Computed values

Compound; Space group; Case; Method; Remark; Result; measured
MgPtO2; R-3m, no. 166; (11-20) surface, 5.9 Å thick; WC; doubtful: it includes the strain energy of another functional's geometry; surface energy 1.23 J/m2; -
TiGeO4; Pnc2, no. 30; -; DFT-PBEsol; -; average distance between Ti and its 6 nearest neighbours 1.968 Å; -
Ag5PS4ICl; Pm, no. 6; -; WC; doubtful: it includes the strain energy of another functional's geometry; mixing enthalpy with respect to Amm2 Ag5PS4Cl2 and Amm2 Ag5PS4I2 -4.371 meV per atom; -
NiFe; C2/m, no. 12; -; revPBE; -; magnetization M 1.63 Bohr magnetons per atom; NiFe (alloy, Fm-3m): saturation moment per atom 1.64 μB (magnetic induction)
PbSiGe2; R3m; (11-20) surface, 4.2 Å film; DFT-PBE; -; EA 4.31 eV; -
tetragonal zirconia; -; (100) surface, 7.2 Å thick; DFT (LDA); -; valence band maximum below the vacuum level 6.17 eV; -
Ga2Al2GeO8; C2/m, no. 12; neutral vacant Ga site, supercell of 26 atoms; DFT (r2SCAN); -; "mean radial shift ⟨Δr⟩ of the defect's first neighbours (negative if inward) 0.107 Å; greatest distance moved by any host atom 0.234 Å"; -
Hf2ZrCN2; P-3m1, no. 164; neutral O interstitial, supercell of 24 atoms; rSCAN; -; N(E) within ~0.4 eV of E_F 0.183 states/eV per atom; -
Ti2TaRu3; Cmmm; -; PW91; -; computed bandgap 0.00 eV; -
Sc3AlInN5; Cm; -; DFT (r2SCAN); -; m_e* 0.51 m₀; -
orthorhombic chromium monoboride; -; (001) surface, 10.1 Å thick; DFT-PBEsol; doubtful: differences from other cells or methods may come from unequal k-meshes, smearings or other settings; largest atomic spin magnetic moment 1.013 μB; -
NaZnAs; P4/nmm, no. 129; Zn-site Pb, site fraction 1/8; DFT (r2SCAN); -; computed HOMO-LUMO energy gap ΔE_HL 0.000 eV; -
InGa2Al2As5; Cm, no. 8; Ga-site Mg (site 1 of 2), site fraction 1/6; DFT-PBEsol; -; "lattice parameter a 7.067 Å; unit-cell parameter b 4.084 Å; lattice parameter c 16.85 Å; doped-site bond distance d_avg, averaged over the 4 nearest neighbours 2.564 Å; relative change in volume per atom 0.901 %"; -
In4AlP2As3; C2, no. 5; -; PET-OMAD-S (machine-learned potential); -; B_0 61 GPa; -
wurtzite indium nitride; -; N-site Si, biaxial ε_∥ = -1.5% on (0001), doping level 1/18; DFT-PBEsol; doubtful: the moment doesn't fit the electron count, so bands are partly filled on this k-mesh; "total spin magnetic moment of the cell 0.703 μB; largest atomic spin magnetic moment 0.107 μB"; -
chalcopyrite copper indium sulfide; I-42d, no. 122; -; DFT-PBEsol; -; volume per atom 20.8 Å3/atom; volume 21.22 Å³/atom (diffraction)
Mg2CdHg2S2Te3; Cm, no. 8; (010) surface, 8.7 Å thick; DFT (r2SCAN); doubtful: it includes the strain energy of another functional's geometry; surface energy 0.26 J/m2; -
monoclinic silver carbonate; -; (001) surface, 14.8 Å thick; DFT-PBEsol; -; EA 5.37 eV; -
CdZnS2; P-4m2, no. 115; neutral S self-interstitial, vs. pure elements, 32 atoms/cell; PBE+D3(BJ); doubtful: it includes the strain energy of another functional's geometry; energy of formation 1.38 eV; -
PtCu4; Immm, no. 71; (001) surface, 19.5 Å thick; MEAM (force field); -; surface energy 1.37 J/m2; -
MgCd2SSe2; Imm2; As substituting for S, under -1.2% of biaxial strain in the (001) plane (on the ordered crystal's own axes), 1 in 5; DFT-PBE; doubtful: the moment doesn't fit the electron count, so bands are partly filled on this k-mesh; "total spin magnetic moment of the cell 0.748 μB; largest atomic spin magnetic moment 0.159 μB"; -
Si2CGe; R3m; -; DFT-PBE; -; N(E) within ~0.4 eV of E_F 0.222 states/eV per atom; -
WVSe4; P-6m2, no. 187; W-site Nb, site fraction 1/4; PBE+D3(BJ); -; "lattice parameter a 3.307 Å; lattice parameter c 12.45 Å; doped-site bond distance d_avg, averaged over the 6 nearest neighbours 2.567 Å; relative change in volume per atom 0.552 %"; -
InAuS3; Cc, no. 9; -; DFT-PBEsol; -; "lattice parameter a 5.903 Å; unit-cell parameter b 12.62 Å; lattice parameter c 6.412 Å; D_calc 5.841 g/cc; average nearest-neighbor distance 2.385 Å; interaxial angle β in the conventional cell 103.8 °"; -